Simulation summary

According to LC-ωPBE, anticotunnite lithia (+0.8% uniaxial strain along [100]) has a calculated band gap of 13.23 eV. In experiments on unstrained Li2O (Fm-3m), the band gap is 8.0 eV (single crystal).
At the r2SCAN meta-GGA level, MoZn2 (No. 166) shows a density of 8.539 g/cm³, a mean distance to the nearest neighbour of 2.711 Å, a lattice constant a of 2.764 Å, a lattice constant c of 19.99 Å and a mean distance from the Zn site to its 12 nearest neighbours of 2.743 Å.
According to HSE06+BSE, SiCl3 (No. 148) has a binding energy of the lowest direct exciton of 2.273 eV, an energy of the lowest bright exciton of 4.306 eV and a refractive index at 589 nm with excitons of 1.738.
At the HSE06 hybrid DFT level, TiTa2C3 (No. 12) shows a calculated band gap of 0.00 eV.
At the HSE06 hybrid DFT level, Na2ZnSiSe2S2 (No. 5) (remark: doubtful: it relaxed to a cell whose proportions differ from the given one's by over 8%; without LO-TO splitting) shows a highest zone-center phonon frequency of 521 cm-1.
At the PET-OMAD-S (machine-learned potential) level, HgTe (mercuric telluride) (No. 154) (remark: without LO-TO splitting) shows a highest zone-center phonon frequency of 169 cm-1. In experiments on HgTe (zinc blende, F-43m), the highest zone-centre phonon is 116 cm⁻¹ (film, 1.5 K, resonant Raman scattering).
According to r2SCAN meta-GGA, MgAg2GeSe4 (No. 82) (+1.6% uniaxial strain along [100], other dimensions held) (remark: without LO-TO splitting) has a highest zone-center phonon frequency of 274 cm-1.
According to GLLB-SC, BaSr3S4 (No. 123) has a hole mass (harmonic mean over directions) of 0.660 m_e.
At the HSE06 hybrid DFT level, Ta2Si (ditantalum silicide) (No. 140) shows a volume of 16.0 Å³/atom.
At the DFT (PBEsol) level, ScHf2Ir3 (P4/mmm) shows a formation energy of -0.92 eV/atom.
According to MACE-MPA-0 (machine-learned potential), Au2Cu2InSn (No. 107) has a lowest optical phonon at the zone centre (negative if imaginary) of 34.15 cm⁻¹.
At the r2SCAN meta-GGA level, Ga2AlPN2 (Imm2) shows a density of 4.529 g/cm³, a mean distance to the nearest neighbour of 2.024 Å, a lattice constant a of 3.401 Å, a lattice constant b of 3.420 Å, a lattice constant c of 14.21 Å and a mean distance from the N site to its 4 nearest neighbours of 1.992 Å.
At the rMS-RPBEl level, BaWS4 (No. 88) shows a formation energy of -0.96 eV/atom.
According to DFT (PBEsol), In4SbAs3 (No. 221) has a formation energy of -0.01 eV/atom.
At the HISS level, HgAl4As4S (No. 160) shows a calculated band gap of 2.47 eV.
According to DFT (PBEsol), zinc-blende cadmium selenide has a highest zone-centre vibration of the computed cell of 183.5 cm⁻¹.
At the DFT (PBEsol) level, Mg3Zn2Se2Te3 (No. 160) (+3% biaxial strain in the (10-10) plane, other dimensions held) shows a calculated band gap of 0.67 eV.
At the HSE06 hybrid DFT level, Mg4STe3 (No. 8) shows a calculated smallest direct gap of 2.789 eV and a hole mass (harmonic mean over directions) of 0.469 m_e.
At the rev-vdW-DF2 level, Ta5Hg (No. 123) shows a density of states within about 0.2 eV of the Fermi level of 1.101 states/eV per atom.
At the GLLB-SC level, β-magnesium silicide (-1% uniaxial strain along [111]) shows a calculated smallest direct gap of 2.456 eV. In experiments on unstrained Mg2Si (fluorite, Fm-3m), the smallest direct gap is 2.1 eV (Γ15 to Γ1 transition, from optical spectra).
At the HISS+SOC level, La4GaPS2 (P2/m) shows a volume of 27.5 Å³/atom.
At the r2SCAN meta-GGA level, Pd2In3 (No. 164) (+1.2% uniaxial strain along [0001]) shows a density of 9.229 g/cm³, a mean distance to the nearest neighbour of 2.764 Å, a longest distance from In to its first shell of neighbours of 3.296 Å and a mean transverse strain of -0.382 %.
According to r2SCAN meta-GGA, Ba2YAlO5 (No. 74) has a density of 5.380 g/cm³, a mean distance to the nearest neighbour of 2.121 Å, a lattice constant a of 5.998 Å, a lattice constant b of 15.35 Å, a lattice constant c of 6.309 Å and a mean distance from the Y site to its 6 nearest neighbours of 2.246 Å.
According to DFT (PBEsol), Hg3CdSe2Te2 (No. 25) has a formation energy of -0.24 eV/atom.
According to r²SCAN+SOC, WTa2Al (No. 131) has a density of states within about 0.2 eV of the Fermi level of 1.087 states/eV per atom.
At the r²SCAN+rVV10 level, corundum-type vanadium trioxide (No. 167) (+2.4% uniaxial strain along [0001]) shows a net magnetic moment of 0.80 μB/atom.
According to EAM (force field), Mo3Co (Cmmm) (remark: doubtful: it relaxed to a cell whose proportions differ from the given one's by over 8%) has a volume of 14.8 Å³/atom.
At the DFT (PBEsol) level, KLiPdF6 (No. 149) (on the lattice of RbLiPdF6) shows a lowest optical phonon at the zone centre (negative if imaginary) of 75.39 cm⁻¹, a mean electronic relative permittivity of 2.226, a long-wavelength refractive index (mean over directions) of 1.492 and a birefringence (extraordinary less ordinary index) of -0.079.
At the r2SCAN meta-GGA level, Ta5Rh (No. 123) (-1% biaxial strain in the (001) plane) shows a volume of 17.1 Å³/atom.
At the r²SCAN+rVV10 level, HfZrS2Te2 (No. 156) shows a lowest optical phonon at the zone centre (negative if imaginary) of 16.87 cm⁻¹.
According to r2SCAN meta-GGA, Cu2MnZrTe4 (No. 42) has a mean electron effective mass of 0.49 m_e.
According to r2SCAN meta-GGA, Ta3N (No. 187) has a density of 15.68 g/cm³, a mean distance to the nearest neighbour of 2.396 Å, a lattice constant a of 2.922 Å, a lattice constant c of 7.975 Å and a mean distance from the Ta site to its first shell of neighbours of 2.732 Å.